Calculated properties

In experiments on GaN (P63mc), the shear modulus is 121 GPa (hexagonal, Voigt average of measured single-crystal stiffnesses), the Young's modulus is 320 GPa, the C11 is 390 GPa (298 K), the C12 is 145 GPa (wurtzite, single crystal, bulk) and the C13 is 110 GPa (wurtzite, 298 K). At the PBEsol level, hexagonal GaN shows a shear modulus (Hill average) of 106.9 GPa, a Young's modulus (Hill average) of 269.9 GPa, an elastic constant C11 of 345.0 GPa, an elastic constant C12 of 129.6 GPa and an elastic constant C13 of 93.99 GPa. Experimentally, AsB (F-43m) has a volume of 13.63 Å³/atom (diffraction). According to AM05, c-AsB has a volume of 13.6 Å³ per atom. At the r2SCAN level, CuPdSn2 (space group P-3m1, trigonal) shows a volume of 19.3 Å³ per atom. As measured, unstrained Zn (P63/mmc) has a volume of 15.21 Å³/atom (diffraction). At the MACE-MPA-0 (machine-learned potential) level, hcp Zn (space group P6_3/mmc, hexagonal) (uniaxial [11-20] strain of +2.4%) shows a volume of 15.2 Å³ per atom. At the PBEsol level, CHfSiZr (space group P4/mmm, tetragonal) shows a formation energy of -0.44 eV per atom. According to PET-OMAD-S (machine-learned potential), SnSrTe2 (space group P4/mmm, tetragonal) has a volume of 33.7 Å³ per atom. At the PET-OMAD-S (machine-learned potential) level, AlGaN2 (space group R-3m, rhombohedral) (remark: without LO-TO splitting) shows a highest zone-center phonon of 665 cm⁻¹. In experiments on FNa (Fm-3m), the band gap is 11.6 eV (NaCl structure). At the GLLB-SC level, rocksalt FNa shows a computed band gap of 12.33 eV. Experimentally, Ga3P2Sb (alloy, F-43m) has a band gap of 1.7 eV (film, spectroscopic ellipsometry). According to HSE06@PBE, Ga3P2Sb (space group I-4m2) (on the lattice of Ga3P2As) has a computed band gap of 1.28 eV. According to PET-OMAD-S (machine-learned potential), CdTe4Tl2 (space group I-4, tetragonal) has a shear modulus (Hill average) of 13.64 GPa, a Young's modulus (Hill average) of 34.59 GPa, an elastic constant C11 of 35.59 GPa, an elastic constant C12 of 18.79 GPa, an elastic constant C13 of 19.57 GPa and an elastic constant C33 of 36.07 GPa. At the LDA level, PtCu3 (space group Pm-3m) (+1.5% biaxial strain in the (111) plane) shows a density of states within about 0.2 eV of the Fermi level of 0.450 states/eV per atom and a mean Fermi velocity of 5.373 10⁵ m/s. At the PBEsol level, L10 AuCu shows an elastic Debye temperature of 215.3 K. Measurements on Ba2MgO6W (Fm-3m) at ambient pressure find a volume of 13.35 Å³/atom (diffraction). At the PET-OMat-S (machine-learned potential) level, cubic double perovskite Ba2MgO6W (pressure: 10 GPa) shows a volume of 13.0 Å³ per atom. In experiments on ScN (Fm-3m) at ambient pressure, the volume is 11.46 Å³/atom (diffraction). At the LDA level, rock-salt ScN (space group Fm-3m) (at 6 GPa) shows a volume of 10.6 Å³ per atom. Experiment gives unstrained Rb (bcc, Im-3m) a resistivity of 12.5 μΩ cm (293 K). At the r2SCAN level, Rb (space group Im-3m, cubic) ((001) in-plane biaxial strain of -1.6%) (remark: doubtful: the k-mesh, or the interpolation on it, may be too coarse) shows a resistivity from phonons at 300 K (in the basal plane) of 5.133 μΩ cm, a resistivity from phonons at 300 K (along c) of 5.126 μΩ cm, an electron-phonon coupling constant λ of 0.100 and an electrons' mean free path at 300 K of 52.01 nm. At the r2SCAN level, P2Ta (space group P6/mmm, hexagonal) shows a density of states within about 0.2 eV of the Fermi level of 0.590 states/eV per atom, a mean Fermi velocity of 7.553 10⁵ m/s, a Drude plasma energy (mean over directions) of 9.375 eV, a Drude plasma energy (in the basal plane) of 9.164 eV, a Drude plasma energy (along c) of 9.784 eV and a resistivity times mean free path, ρλ (mean over directions) of 5.537 10⁻¹⁶ Ω m². According to vdW-DF-cx, AlLi2Rh (space group F-43m, cubic) (fixed Li2RhGa cell) has a density of states within about 0.2 eV of the Fermi level of 0.331 states/eV per atom and a mean Fermi velocity of 7.809 10⁵ m/s. At the PBEsol level, C2MoNbZr (space group R3m, rhombohedral) shows a resistivity times mean free path, ρλ (in the basal plane) of 16.91 10⁻¹⁶ Ω m², a resistivity times mean free path, ρλ (along c) of 19.34 10⁻¹⁶ Ω m², a Poisson's ratio (Hill average) of 0.268, a longitudinal speed of sound in a polycrystal of 7.198 km/s, a transverse speed of sound in a polycrystal of 4.052 km/s and an elastic Debye temperature of 571.5 K. Experiment gives AgLi (CsCl type, Pm-3m) a density of 5.99 g/cm³. According to PBEsol, AgLi (space group P4/nmm, tetragonal) (4:4 superlattice) has a density of 5.519 g/cm³, a mean distance to the nearest neighbour of 2.761 Å, a lattice constant a of 3.315 Å, a lattice constant c of 12.57 Å, a mean distance from Li to its 12 nearest neighbours of 2.994 Å and a mean distance from Ag to its 12 nearest neighbours of 2.900 Å. At the LDA level, SnSiO4 (space group I41md) shows a formation energy of -2.45 eV per atom. According to GLLB-SC, CdGeN2 (space group R-3m, rhombohedral) has a hole mass (harmonic mean over directions) of 0.673 m_e. At the r2SCAN level, GeLiSc (space group P6_3mc, hexagonal) shows a volume of 17.1 Å³ per atom. According to PBE, AlBAs2 (space group R3m) (-2.25% biaxial strain in the (0001) plane, other dimensions held) has an energy relative to the unstrained cell of 12.34 meV/atom and a mean in-plane stress, positive in tension of -4.872 GPa. In experiments on AgCl (Fm-3m), the volume is 21.33 Å³/atom (diffraction). At the PBEsol level, rocksalt AgCl (space group Fm-3m, cubic) shows a volume of 20.2 Å³ per atom.